With DFT-PBEsol, we obtain for SiSn [#166] a density of states N(E) averaged over approximately EF ± 0.2 eV of 0.243 states/eV per atom.
With DFT-PBEsol, we obtain for TaTiN2 [#156] (biaxial ε∥ = +2.4%, (0001) plane) a density of states N(E) averaged over approximately EF ± 0.2 eV of 0.642 states/eV per atom, a mean carrier speed at the Fermi energy of 3.024 10⁵ m/s, a strain energy Es of 10.16 meV atom⁻¹ and a mean in-plane normal stress in the tension-positive convention of 5.856 GPa.
With r2SCAN+rVV10, we obtain for MgSn2CdO4 [#25] (at p = 6 GPa) a density of states N(E) averaged over approximately EF ± 0.2 eV of 0.101 states/eV per atom.
Calculations on L12 Pt3Sn [Pm-3m] with MS2 yield a density of states N(E) averaged over approximately EF ± 0.2 eV of 0.301 states/eV per atom and a mean carrier speed at the Fermi energy of 3.219 10⁵ m/s.
Calculations on Cr2BaAs2 [#139] with DFT-PBE yield a density of states N(E) averaged over approximately EF ± 0.2 eV of 0.715 states/eV per atom and a largest on-site spin moment of 2.529 μB. In the lab, it shows an ordered moment of 1.88 μB (for Cr, at 2 K, by neutron diffraction, on a powder).
With rev-vdW-DF2, we obtain for CuCoZr4 [#97] (fixed Zr4CoAu cell) a density of states N(E) averaged over approximately EF ± 0.2 eV of 1.263 states/eV per atom.
Calculations on γ-CuTi (at p = 6 GPa) with DFT (LDA) yield a density of states N(E) averaged over approximately EF ± 0.2 eV of 0.556 states/eV per atom and a mean carrier speed at the Fermi energy of 4.040 10⁵ m/s.
With DFT-PBE, we obtain for NbTaLi2Se6 [#83] (at p = 6 GPa) a density of states N(E) averaged over approximately EF ± 0.2 eV of 0.258 states/eV per atom.
With DFT-PBEsol, we obtain for PtCoIrSi6 [#156] (at p = 4.5 GPa) a density of states N(E) averaged over approximately EF ± 0.2 eV of 0.249 states/eV per atom.
Calculations on CoCdO2 [#166] with DFT-PBEsol (remark: doubtful: the average over energy may be far from the value at the Fermi level itself, and can even change the other way) yield a density of states N(E) averaged over approximately EF ± 0.2 eV of 0.931 states/eV per atom.
Calculations on Sn2NiCu2Ag3 [#25] (biaxial ε∥ = -1.5%, (010) plane) with DFT-PBEsol yield a density of states N(E) averaged over approximately EF ± 0.2 eV of 0.348 states/eV per atom and a mean in-plane normal stress in the tension-positive convention of -2.461 GPa.
Calculations on beta′-ZnAg (uniaxial strain ∥ [111]: +1%, transverse dimensions constant) with PBE+D3 yield a density of states N(E) averaged over approximately EF ± 0.2 eV of 0.251 states/eV per atom and a mean carrier speed at the Fermi energy of 14.05 10⁵ m/s.